Computed values

DFT-HSE06 gives monoclinic Cd3Te4Zn (Cm) a formation energy from the elements of -0.59 eV per atom.
vdW-DF2 gives Fe4AsP (Imma) (remark: not the ground state) a formation energy from the elements of -0.01 eV per atom.
DFT-r2SCAN gives Sc2GaP (Cmcm) (+1% biaxial strain in the (001) plane, other dimensions held) (remark: without LO-TO splitting) a highest-frequency Γ mode without LO–TO splitting of 354 cm-1.
In experiments on unstrained TiTe2 (P-3m1), the volume is 26.76 Å³/atom (diffraction). SCAN+rVV10 predicts that CdI2-type titanium ditelluride (under uniaxial strain of +1% in the [1-100] direction) has a cell volume per atom of 27.3 Å³/atom.
MACE-MPA-0+D3(BJ) (machine-learned potential) gives monoclinic HfO4Zn2 (C2/m) (-0.5% biaxial strain parallel to (010)) an energy relative to the unstrained structure of 0.421 meV atom⁻¹ and a direction-averaged in-plane stress σ_ip (positive for tension) of -1.054 GPa.
DFT-r2SCAN predicts that tetragonal MgSe2Zn (P-4m2) has a cell volume per atom of 24.4 Å³/atom.
vdW-DF3-opt2 predicts that MgTi2Mo (P4/mmm) has a DOS near E_F (about ±0.2 eV) of 1.069 states/eV per atom and an average Fermi velocity of 2.580 10⁵ m/s.
DFT-HSE06 gives InGa2AlP4 (P3m1) a calculated VBM–CBM gap of 1.86 eV.
SCAN+rVV10 predicts that NbPtCu (P-6m2) has a DOS near E_F (about ±0.2 eV) of 0.585 states/eV per atom and an average Fermi velocity of 5.534 10⁵ m/s.
MACE-MPA-0 (machine-learned potential) gives YSc5AlN7 (R3m) (-3% uniaxial strain along [1-100], other dimensions held) a lowest zone-centre optic mode frequency (negative when imaginary) of 87.92 cm-1.
r2SCAN-L predicts that tetragonal Ac4Br4S3Se (I-42m) (remark: doubtful: it includes the strain energy of another functional's geometry) has a formation energy from the elements of -2.43 eV per atom.
SCAN predicts that Lu2PtAg (P4/mmm) has a formation energy from the elements of -0.96 eV per atom.